Calculated properties

Crystal, Space group, Case, Theory, Remark, Result, measured
Y3GaN, Pm-3m, -, r²SCAN, -, theoretical electronic band gap 0.00 eV, -
tetragonal In₂MgS₄, I4̄2m, -, r²SCAN, -, lowest optical phonon frequency at Γ (imaginary shown as negative) 77.44 cm⁻¹; mean high-frequency relative permittivity 4.882; polarization-averaged long-wavelength refractive index 2.209; extraordinary minus ordinary refractive index -0.084, -
monoclinic P₂Pt, C2/c, -, HSE, -, theoretical electronic band gap 0.62 eV, -
Sr2Hf3O8, C2/m, at 4.5 GPa, evGW@r2SCAN, -, theoretical minimum vertical band gap 7.361 eV, -
In2Ga3As4Sb, I-4m2, -, r²SCAN, without LO-TO splitting, ω_max(Γ) 257 cm⁻¹, -
trigonal MoSe₃TeV, P3m1, constrained to the TaMoSe₃Te lattice, r2SCAN+D3(BJ), -, electronic DOS in a window of about ±0.2 eV centered on the Fermi energy 0.147 states/eV per atom; spin polarization near the Fermi level 55.44 %; largest local magnetic moment (spin contribution) 1.228 μB, -
monoclinic Al₂GaN₂P, P2₁, -, PET-OMAD-S (machine-learned potential), -, volume per atom 13.3 Å^3/atom, -
monoclinic S₅SeW₂Zr, Cm, -, r2SCAN+rVV10, -, d_min(Zr–first shell) 2.466 Å; largest Zr–ligand distance in the first coordination shell 2.669 Å, -
rhombohedral As₂Ga₅N₂Sb, R3m, +2% isotropic strain within the (0001) plane, BEEF-vdW, -, strain energy 6.320 meV/atom; mean in-plane stress σ∥ (positive = tensile) 2.471 GPa, -
B33 HfNi, Cmcm, -, GGA-PBEsol, -, volume per atom 15.7 Å^3/atom, -
hexagonal AlAuZr, P6₃/mmc, "uniaxial ε_[112̄0] = +3%, ε⊥ = 0", GGA-PBEsol, without LO-TO splitting, ω_max(Γ) 305 cm⁻¹, -
cubic Br₆Na₂Te, Fm3̄m, -, GGA-PBEsol, -, hole eff. mass (directional harmonic avg.) 1.292 m0, -
3R-Se₂W, -, -, DFT-LDA, -, volume per atom 19.6 Å^3/atom, Se2W (P63/mmc): volume = 20.26 Å³/atom (diffraction)
rhombohedral Hg₃MgSeTe₃, R3m, "+1.6% (0001) biaxial strain, out-of-plane dimension fixed", r²SCAN, -, mean distance to the closest neighbouring atom 2.793 Å; d_min(Hg–first shell) 2.694 Å; largest Hg–ligand distance in the first coordination shell 2.873 Å, -
ZrGa2Al, P4/mmm, -, GGA-PBEsol, -, volume per atom 16.7 Å^3/atom, -
Ag2Ru5, I4/mmm, -, AM05, -, electronic DOS in a window of about ±0.2 eV centered on the Fermi energy 1.034 states/eV per atom, -
triclinic O₁₂PbSn₇, P1, -, r2SCAN+rVV10, -, formation energy -1.51 eV atom⁻¹, -
In3Al2P4Sb, R3m, -, GGA-PBEsol, -, lowest optical phonon frequency at Γ (imaginary shown as negative) 37.97 cm⁻¹; mean κ_lat (T = 300 K) 26.10 W m-1 K-1; in-plane (⊥ c) lattice thermal conductivity at room temperature 29.23 W m-1 K-1; average κL at room temperature (isotopically pure) 26.33 W m-1 K-1, -
hexagonal C₂GaZnZr₄, P6̄m2, -, HSE03, without LO-TO splitting, ω_max(Γ) 575 cm⁻¹, -
monoclinic S₄Se₂Ti₃, C2/m, at a pressure of 1 GPa, r2SCAN+D3(BJ), -, theoretical electronic band gap 0.00 eV, -
cubic AuCa₃N, Pm3̄m, -, optB88-vdW, -, lowest optical phonon frequency at Γ (imaginary shown as negative) 73.51 cm⁻¹, -
cubic AlFeHfIr, F4̄3m, -, MACE-MPA-0 (machine-learned potential), -, volume per atom 14.8 Å^3/atom, -
tetragonal BaGa₂IrRh, I4̄m2, -, r²SCAN, -, electron-phonon resistivity at 300 K 33.1 μΩ·cm, -
PdCu5, Cmmm, -, GGA-PBEsol, -, volume per atom 11.9 Å^3/atom, -
MgMoAu2, P4/mmm, on the lattice of MgMoIr2, GGA-PBEsol, -, electronic DOS in a window of about ±0.2 eV centered on the Fermi energy 0.421 states/eV per atom; ⟨vF⟩ 5.768 10⁵ m/s; orientationally averaged unscreened plasma frequency 6.054 eV; Drude ħω_p (ab-plane component) 6.958 eV; ⟨ρλ⟩ (orientational average) 10.53 10⁻¹⁶ Ω m²; product of resistivity and electron mean free path in the ab plane 8.200 10⁻¹⁶ Ω m², -
B2 CoFe, Pm-3m, -1% biaxial strain in the (111) plane, r²SCAN, -, volume per atom 11.3 Å^3/atom, unstrained CoFe (Pm-3m): volume = 11.66 Å³/atom (diffraction)
cubic Bi₃In₄P, P4̄3m, constrained to the In₄AsBi₃ lattice, SG4, -, lowest optical phonon frequency at Γ (imaginary shown as negative) 21.22 cm⁻¹, -
RhPt5, Cmmm, -3% biaxial strain in the (010) plane, MACE-MPA-0 (machine-learned potential), -, volume per atom 15.2 Å^3/atom, -
orthorhombic As₂Ca₂GePd₄Si, Amm2, -, PET-MAD-S 1.6 (machine-learned potential), -, polycrystalline transverse sound velocity 2.160 km s⁻¹; Debye characteristic temperature from elastic data 273.6 K, -
cubic AuPSr₂, Fm3̄m, -, GGA-PBEsol, -, formation energy -0.89 eV atom⁻¹, -
monoclinic Br₄Cl₂InRbSn, C2, -0.8% isotropic strain within the (001) plane, GGA-PBEsol, -, theoretical minimum vertical band gap 2.359 eV, -
tetragonal Cl₄Si, I4̄2m, constrained to the SiBr₄ lattice, DD-RSH-CAM, -, theoretical minimum vertical band gap 10.60 eV, -